SrZrO3 (#62) | rigid-ion Morse (force field) | atomic volume 14.0 Å^3/atom [measured: volume = 13.79 Å³/atom (diffraction)]
CaMgMn2Bi4 (#25), at 6 GPa | PBEsol | atomic volume 22.3 Å^3/atom
SnSi4C3Ge2 (#160) | GFN1-xTB (tight binding) | atomic volume 15.9 Å^3/atom
In5GaAs6 (#157) | PBEsol | atomic volume 27.2 Å^3/atom
wurtzite BN | PBE+D3(BJ) | atomic volume 5.9 Å^3/atom [measured: BN (F-43m): volume = 5.91 Å³/atom (diffraction)]
RuCoNi2Si8 (#10), -2% biaxial strain in the (001) plane | LDA | atomic volume 12.7 Å^3/atom
rhombohedral GaLaO3 | MACE-MPA-0 (machine-learned potential) | atomic volume 12.1 Å^3/atom [measured: volume = 11.91 Å³/atom (diffraction)]
HfZr2TiO8 (P-4m2) | PET-OMat-S (machine-learned potential) | atomic volume 11.1 Å^3/atom